As measured, unstrained AlN (2H, P63mc) has a band gap of 6.05 eV (direct). rock salt aluminum nitride (strained +3.6% in shear between [001] and [110]) was studied in HSE06@PBE, where its theoretical E_gap equals 5.5 eV.

Within PBE+D3(BJ), CdHgZn2S4 (P3m1) is found to have a theoretical E_gap of 0.7 eV.

Experiment gives RuSi (P213) a band gap of 0.26 eV (electrical transport). Within HSE06@PBE, FeSi-type ruthenium monosilicide (remark: doubtful: the step to a band edge, which was taken from another method's bands, may not hold here) is found to have a theoretical E_gap of 0.3 eV.

LaH2F (P6/mmm) (-3% axial strain in the [11-20] direction) was studied in GW (G₀W₀@PBE), where its theoretical E_gap equals 3.6 eV.

PbSnCdTe3 (I4mm) was studied in DFT-PBEsol, where its theoretical E_gap equals 0.0 eV.

Experiment gives unstrained Cs2LiYCl6 (Fm-3m) a band gap of 7.5 eV (estimate from optical spectroscopy). elpasolite CLYC (under biaxial strain of +1% in the (110) plane, other dimensions fixed) was studied in DFT-PBE, where its theoretical E_gap equals 4.9 eV.

When MnSiN2 (Pna21) is measured, the band gap is 3.5 eV (powder, diffuse reflectance). manganese silicon nitride (Pna2_1) was studied in DFT (LDA), where its theoretical E_gap equals 1.4 eV.

Within DFT (LDA), NbTi3O8 (C222) is found to have a theoretical E_gap of 0.0 eV.

Within DFT-PBE, Hf4CN3 (Pm-3m) is found to have a theoretical E_gap of 0.0 eV.

Within optB88-vdW, Ir4PtNi2Al (R-3m) (on the lattice of Co4PtNi2Al) is found to have a theoretical E_gap of 0.0 eV.

Within DFT-PBEsol, Y2InN3 (P-3m1) (using the Sc2InN3 cell parameters) is found to have a theoretical E_gap of 1.0 eV.

In experiments on unstrained BN (hexagonal, P63/mmc), the band gap is 6.4 eV (approximate). hexagonal boron nitride (+3.6% axial strain in the [1-100] direction) was studied in GW (G₀W₀@PBE), where its theoretical E_gap equals 4.9 eV.

Hg2SeTe (P-4m2) was studied in DFT-PBEsol, where its theoretical E_gap equals 0.0 eV.

Within rev-vdW-DF2, Pb2ZrHfO6 (Pmm2) is found to have a theoretical E_gap of 2.2 eV.

When Al2O3 (R-3c) is measured, the band gap is 9.0 eV. Al2O3 (R3m) was studied in TASK, where its theoretical E_gap equals 6.4 eV.

Within GLLB-SC, In2AlSb3 (I-4m2) is found to have a theoretical E_gap of 0.6 eV.

NaLi2Sc3N3Cl3 (Cm) ((010) in-plane biaxial strain of -1.2%) was studied in DFT-PBEsol, where its theoretical E_gap equals 3.5 eV.

Mg3CdS4 (P-43m) ((111) in-plane biaxial strain of -4.5%) was studied in GW (G₀W₀@PBEsol), where its theoretical E_gap equals 3.9 eV.

CaCuOSe (Pmmm) was studied in SCAN, where its theoretical E_gap equals 0.0 eV.

Within HSE06@PBE, CdZn5S4Se2 (P3m1) (+0.8% uniaxial strain along [1-100]) is found to have a theoretical E_gap of 2.2 eV.

Experimentally, KBe2BO3F2 (R32) has an optical gap of 9.7 eV (7 K, lowest). KBe2BO3F2 (R32) was studied in GW (G₀W₀@PBE), where its theoretical E_gap equals 9.3 eV.

Within PBE0@PBE, Au2WS4 (P-42m) (+3% axial strain in the [110] direction) is found to have a theoretical E_gap of 1.9 eV.

V2FeAu (P4/mmm) (at 4 GPa) was studied in DFT-PBEsol, where its theoretical E_gap equals 0.0 eV.

HfSnO4 (Cmmm) (on the lattice of GeSnO4) was studied in DFT-PBEsol, where its theoretical E_gap equals 3.2 eV.